DFT results

Compound, Space group, Case, Method, Remark, Result, measured
orthorhombic zinc monoantimonide, "Pbca, orthorhombic", -, PBE+D3, -, orientation-averaged shear modulus G 30.6 GPa; polycrystalline elastic modulus E 77.5 GPa; ν (polycrystalline) 0.268; elastic stiffness c11 94.2 GPa; elastic stiffness c12 34.6 GPa; elastic stiffness c13 35.2 GPa, "shear modulus 30.6 GPa (polycrystal, 295 K, from ultrasonic speeds and density), Young's modulus 80.6 GPa (single crystal, 300 K, Hill average of ultrasonic elastic constants), Poisson's ratio 0.253 (single crystal, 300 K, Hill average of ultrasonic elastic constants)"
CoSb2O6, P42/mnm, -, MS2, in its own antiferromagnetic order, magnetic moment per atom 0.00 Bohr magnetons per atom, -
dimolybdenum trisulfide, "P2_1/m, monoclinic", -, "MACE-MPA-0 (a learned potential that was trained on PBE), at its own relaxed structure and not DFT's", -, V/N 16.7 Å³ per atom, volume 16.48 Å³/atom (diffraction)
wolframite indium orthoniobate, -, -, PBE0, -, elastic stiffness c33 306 GPa; elastic stiffness c44 73.3 GPa; elastic stiffness c66 57.3 GPa, -
dimagnesium silicide, "Fm-3m, cubic", structure from r2SCAN relaxation, "r²SCAN with independent particles and r²SCAN's gap, at long wavelengths", -, refractive index (RI) 3.66; double refraction 0.000, "refractive index 4 (at 550 nm, approximate value)"
CsHoZnTe3 (cesium holmium zinc telluride), "Cmcm, orthorhombic", -, PBE, -, formation energy from the elements -1.10 eV atom⁻¹, -
beta-tungsten oxide (W10O29), -, -, "HSE06, corrected for spin-orbit coupling", -, formation energy from the elements -2.10 eV atom⁻¹, "formation enthalpy -16200 kJ/mol for W20O58, or -2.15 eV/atom (monoclinic)"
cubic CaZrO3, Pm-3m, -, optB86b-vdW, -, formation energy from the elements -3.32 eV atom⁻¹, CaZrO3 (Pnma): formation enthalpy -1766.9 kJ/mol (298 K)
C, Fd-3m, -, HSE06, -, clamped-ion dielectric permittivity ε(∞) 5.58, "electronic permittivity 5.7 (diamond, from n squared)"
β-germanium(IV) nitride, -, -, RPBE, -, a 8.184 angstrom; length of lattice vector c 3.135 angstrom, "a = 8.038, c = 3.074 Å (β)"
CsLaP4O12, "P2_1, monoclinic", -, vdW-DF-cx, -, V/N 16.4 Å³ per atom, "volume 16.23 Å³/atom (293 K, diffraction)"
B2 nickel titanium, "Pm-3m, cubic", -, r²SCAN+D4, -, orientation-averaged shear modulus G 34.8 GPa; polycrystalline elastic modulus E 97.9 GPa; ν (polycrystalline) 0.407; elastic stiffness c11 205 GPa; elastic stiffness c12 162 GPa; elastic stiffness c13 162 GPa, "Young's modulus 83 GPa (austenite, approximate value), Poisson's ratio 0.33 (austenite), C11 180 GPa (B2), C12 150 GPa (B2); TiNi (phase not stated): shear modulus 27 GPa (parent (austenite) phase)"
jamesonite (Pb4FeSb6S14), -, -, BLYP, it relaxed far from the starting structure, elastic stiffness c33 17.6 GPa; elastic stiffness c44 10.3 GPa; elastic stiffness c66 5.9 GPa, -
rock-salt MgS, Fm-3m, -, PBE+D3, -, V/N 17.1 Å³ per atom, volume 17.61 Å³/atom (diffraction)
CsCl-type LaAg, -, -, revPBE, -, elastic stiffness c33 58.3 GPa; elastic stiffness c44 21.0 GPa; elastic stiffness c66 21.0 GPa, "C44 20.9 GPa (270 K, elastic constant measurement)"
RbPSe6, "Pca2_1, orthorhombic", geometry optimized at the r²SCAN+rVV10 level, LC-ωPBE, -, calculated smallest direct gap 7.36 eV, -